- cyanogen (space group Pbca, no. 61): HSE calculated least direct gap 5.91 eV
- Ti3P-type Ta3Si(101): r²SCAN work function 4.30 eV
- La2SiN3 (space group Cmce): HSEsol volume 14.4 Å³ per atom
- TaNi5 (space group Cmmm): r²SCAN ratio of the second-greatest to the greatest of the three principal plasma energies 0.94, share of sunlight that a flat surface absorbs 38 %, transmittance of daylight through a film 10 nm thick 15 %, plasmonic quality −ε1/ε2 at 633 nm 0.01, reflectance at 633 nm 59 %, contrast of the reflectance between polarisations at 633 nm 7 points
- Co5GaB2 (space group Immm): r²SCAN largest atomic moment 1.81 μB, magnetisation 0.89 T, size of the spin polarisation at Fermi level 35 %, lead of parallel spins over the best other order 11 meV per magnetic atom
- Ag2CdGeS4 (space group Pna2_1, no. 33): r²SCAN lattice thermal conductivity along c at 300 K by the Boltzmann equation in r2SCAN 0.53 W/(m K)
- AgBi3O6 (space group P2/m, no. 10): HSEsol volume 14.8 Å³ per atom
- Hf2Ga(332) (space group I4/mcm, no. 140): r²SCAN work function 4.20 eV
- Pd8In2Po (space group P4/mmm, no. 123): r²SCAN net moment 0.00 μB per atom
- CaNb2Tc3 (space group P4/mmm, no. 123): GGA-PBEsol volume 17.1 Å³ per atom
- V5Se4 (space group C2/m, no. 12): Meep, on r2SCAN wire-grid extinction ratio at 365 nm 22.7 dB, wire-grid transmittance at 365 nm 67 %
- wurtzite MgSe (space group P63mc), temperature: 300: HSE lattice thermal conductivity along c at 300 K by the Boltzmann equation in HSE06 26.23 W/(m K)
- ScFe2Si2 (space group Pbcm, no. 57): r²SCAN volume 13.2 Å³ per atom [observed: volume 13.44 Å³/atom (diffraction)]
- Ca7Sb3N2 (space group I4/mmm, no. 139): r2SCAN, from the optical spectrum plasma energy of the free electrons 2.04 eV
- HfTaAlC(10-10) (space group P6_3mc, no. 186): r²SCAN work function 4.03 eV
- Y2AlGe3 (space group Pnma, no. 62): GGA-PBEsol net moment 0.00 μB per atom
- Hf4S (space group P2/c): HSE06, intrinsic part, bands filled at 300 K spin Hall conductivity in HSE06 -116 ħ/e S/cm, spin Hall conductivity in HSE06 with the spin along its own flow 113 ħ/e S/cm
- La4PtIn12 (space group Im-3m): r²SCAN plasma energy in r2SCAN 3.07 eV, resistivity at 300 K of a square wire 8 nm wide in r2SCAN 65.7 μΩ cm, phonon-limited resistivity at 77 K by Ziman's formula in r2SCAN 6.48 μΩ cm, Drude lifetime of the electrons at 300 K 16.6 fs, rise of the phonon-limited resistivity with temperature at 300 K in r2SCAN 0.345 % per K, ratio of the highest to the lowest resistivity by direction in r2SCAN 1.00
- potassium lanthanum tungstate (space group C2/m, no. 12): r2SCAN with independent particles and HSE06's gap Abbe number 32.0, spread of the onset of absorption between polarisations 0.14 eV, electronic permittivity by independent particles 4.02, limiting solar efficiency of a film 500 nm thick 0.0 %, absorption coefficient at 589 nm 0.00 per μm
- Sc4Pt2In5 (space group P2/m): r²SCAN volume 21.4 Å³ per atom
- cesium hexafluoroantimonate (space group R-3, no. 148): HSE06 with spin-orbit coupling where it matters, at 300 K density-of-states mass of the electrons in HSE06 0.88 mₑ
- Sc5AsSe5 (space group C2/m, no. 12): anisotropic Eliashberg theory in r2SCAN superconducting temperature by anisotropic Eliashberg theory in r2SCAN, with any correction for spin-orbit coupling 0.0 K
- K3SbS4 (space group I-43m), (411) surface: r2SCAN+rVV10 (remark: may be polar) surface energy 0.50 J/m²
- Mg2Cd3TeS4 (space group Cmc2_1, no. 36), temperature: 900, bands: hse06, carriers: electrons, doping: 19: AMSET without the carriers' screening of phonons (r2SCAN's bands fitted to HSE06's, with spin-orbit coupling) mobility of electrons at 900 K by AMSET 36 cm²/(V s), mobility of electrons at 900 K by AMSET along the second-best axis 35 cm²/(V s), share of polar phonons in the pure crystal's scattering of electrons at 900 K 96 %, rate at which polar phonons scatter electrons in the pure crystal at 900 K 202.5 per ps, mobility with 10¹⁹ electrons per cm³ at 900 K by AMSET 32 cm²/(V s), conductivity with 10¹⁹ electrons per cm³ at 900 K by AMSET 51 S/cm